First-principles data

Cr3 Ni2 [No. 123] was studied in GGA-PBEsol (remark: doubtful; without LO-TO splitting), where its maximum zone-center phonon frequency (no LO-TO splitting) equals 292 cm⁻¹.
In5 Ti4 Zn1 [No. 123] was studied in GGA-PBEsol (remark: without LO-TO splitting), where its maximum zone-center phonon frequency (no LO-TO splitting) equals 235 cm⁻¹.
Mo1 Nb1 V8 [No. 12] was studied in MACE-MPA-0 (machine-learned potential) (remark: without LO-TO splitting), where its maximum zone-center phonon frequency (no LO-TO splitting) equals 262 cm⁻¹.
S1 Se1 Sn4 Te2 [No. 123] was studied in SevenNet-l3i5 (machine-learned potential) (remark: without LO-TO splitting), where its maximum zone-center phonon frequency (no LO-TO splitting) equals 140 cm⁻¹.
In2GaAlSb4 [Amm2] was studied in GGA-PBEsol (remark: without LO-TO splitting), where its maximum zone-center phonon frequency (no LO-TO splitting) equals 298 cm⁻¹.
Within PET-OMat-S (machine-learned potential), CeNiPb [P63/mmc] (remark: without LO-TO splitting) is found to have a maximum zone-center phonon frequency (no LO-TO splitting) of 176 cm⁻¹.
Within GGA-PBEsol, rosiaite-type lead metaantimonate (+1.5% uniaxial strain along [1-100]) (remark: without LO-TO splitting) is found to have a maximum zone-center phonon frequency (no LO-TO splitting) of 635 cm⁻¹.
Within rigid-ion Morse (force field), orthopyroxene magnesium metagermanate (-2.25% biaxial strain in the (001) plane, other dimensions held) (remark: without LO-TO splitting) is found to have a maximum zone-center phonon frequency (no LO-TO splitting) of 1035 cm⁻¹. Experimentally, unstrained MgGeO3 (Pbca) has a highest zone-centre phonon of 903 cm⁻¹ (powder, micro-Raman spectroscopy).
Cs2Au2HfSe4 [C222] was studied in PET-OMat-S (machine-learned potential) (remark: without LO-TO splitting), where its maximum zone-center phonon frequency (no LO-TO splitting) equals 227 cm⁻¹.
Rh1 Se2 Tl1 [No. 166] was studied in GGA-PBEsol (remark: without LO-TO splitting), where its maximum zone-center phonon frequency (no LO-TO splitting) equals 225 cm⁻¹.
Within SevenNet-l3i5 (machine-learned potential), Ag1 Al2 Cs1 O4 [No. 187] (remark: without LO-TO splitting) is found to have a maximum zone-center phonon frequency (no LO-TO splitting) of 642 cm⁻¹.
Within rev-vdW-DF2, Mn2GeCl6 [P-31m] (remark: without LO-TO splitting) is found to have a maximum zone-center phonon frequency (no LO-TO splitting) of 238 cm⁻¹.
Within LDA, Li1 O2 Sc1 [No. 194] (remark: without LO-TO splitting) is found to have a maximum zone-center phonon frequency (no LO-TO splitting) of 954 cm⁻¹.
Within CHGNet 0.3.0 (machine-learned potential), Ba2 Ir1 O6 Pt1 [No. 225] (remark: without LO-TO splitting) is found to have a maximum zone-center phonon frequency (no LO-TO splitting) of 525 cm⁻¹.
SiO2 [P21/c] (-2.25% biaxial strain in the (100) plane, other dimensions held) was studied in GGA-PBEsol (remark: without LO-TO splitting), where its maximum zone-center phonon frequency (no LO-TO splitting) equals 1242 cm⁻¹. In experiments on unstrained SiO2 (P42/mnm), the highest zone-centre phonon is 966.2 cm⁻¹ (Raman).
Fe4 Ni1 Pt4 [No. 139] was studied in EAM (force field) (remark: without LO-TO splitting), where its maximum zone-center phonon frequency (no LO-TO splitting) equals 271 cm⁻¹.
Within MACE-MPA-0 (machine-learned potential), CsLiIrCl6 [P312] (remark: without LO-TO splitting) is found to have a maximum zone-center phonon frequency (no LO-TO splitting) of 323 cm⁻¹.
Within r2SCAN+D3(BJ), C11H7AuIN [P-1] (at 4 GPa) (remark: without LO-TO splitting) is found to have a maximum zone-center phonon frequency (no LO-TO splitting) of 3246 cm⁻¹.
rocksalt rubidium fluoride (+1% uniaxial strain along [001]) was studied in GGA-PBEsol (remark: without LO-TO splitting), where its maximum zone-center phonon frequency (no LO-TO splitting) equals 153 cm⁻¹. In the lab, unstrained RbF (Fm-3m) shows a highest zone-centre phonon of 156 cm⁻¹ (far-infrared reflection).
S7 Sn4 Te1 [No. 156] (+3% biaxial strain in the (0001) plane) was studied in MACE-MPA-0+D3(BJ) (machine-learned potential) (remark: without LO-TO splitting), where its maximum zone-center phonon frequency (no LO-TO splitting) equals 287 cm⁻¹.
SnHgSeTe [I-4m2] was studied in MACE-MPA-0 (machine-learned potential) (remark: without LO-TO splitting), where its maximum zone-center phonon frequency (no LO-TO splitting) equals 107 cm⁻¹.
Al4 Cu3 La2 Mg1 [No. 115] was studied in GGA-PBEsol (remark: without LO-TO splitting), where its maximum zone-center phonon frequency (no LO-TO splitting) equals 328 cm⁻¹.
Within MACE-MPA-0 (machine-learned potential), Co3 Cu3 Sn2 [No. 6] (remark: doubtful: it relaxed to a cell whose proportions differ from the given one's by over 8%; without LO-TO splitting) is found to have a maximum zone-center phonon frequency (no LO-TO splitting) of 234 cm⁻¹.
As1 Au3 Ba1 Pb4 Sr1 [No. 25] was studied in GGA-PBEsol (remark: without LO-TO splitting), where its maximum zone-center phonon frequency (no LO-TO splitting) equals 137 cm⁻¹.
Cu2 In4 Lu1 Y1 [No. 38] was studied in MACE-MPA-0 (machine-learned potential) (remark: without LO-TO splitting), where its maximum zone-center phonon frequency (no LO-TO splitting) equals 162 cm⁻¹.
Hg3 S4 Te2 Zn3 [No. 156] was studied in MACE-MPA-0 (machine-learned potential) (remark: without LO-TO splitting), where its maximum zone-center phonon frequency (no LO-TO splitting) equals 275 cm⁻¹.
Within PET-OMat-S (machine-learned potential), In1 Mg1 Pd1 Zr1 [No. 216] (remark: without LO-TO splitting) is found to have a maximum zone-center phonon frequency (no LO-TO splitting) of 228 cm⁻¹.
Br4 Cl2 K2 Se1 [No. 87] was studied in MACE-MPA-0+D3(BJ) (machine-learned potential) (remark: without LO-TO splitting), where its maximum zone-center phonon frequency (no LO-TO splitting) equals 243 cm⁻¹.
C1 Mo1 N1 Ti1 [No. 123] (on the lattice of TiZrCN) was studied in PET-OMAD-S (machine-learned potential) (remark: without LO-TO splitting), where its maximum zone-center phonon frequency (no LO-TO splitting) equals 491 cm⁻¹.
Within GGA-PBEsol, ZrPtPb [F-43m] (remark: without LO-TO splitting) is found to have a maximum zone-center phonon frequency (no LO-TO splitting) of 175 cm⁻¹.
AlGaWO6 [P-31c] was studied in PET-OMat-S+D3(BJ) (machine-learned potential) (remark: without LO-TO splitting), where its maximum zone-center phonon frequency (no LO-TO splitting) equals 804 cm⁻¹.
Within PET-OMAD-S (machine-learned potential), Al7 As1 P2 Sb4 [No. 160] (remark: without LO-TO splitting) is found to have a maximum zone-center phonon frequency (no LO-TO splitting) of 415 cm⁻¹.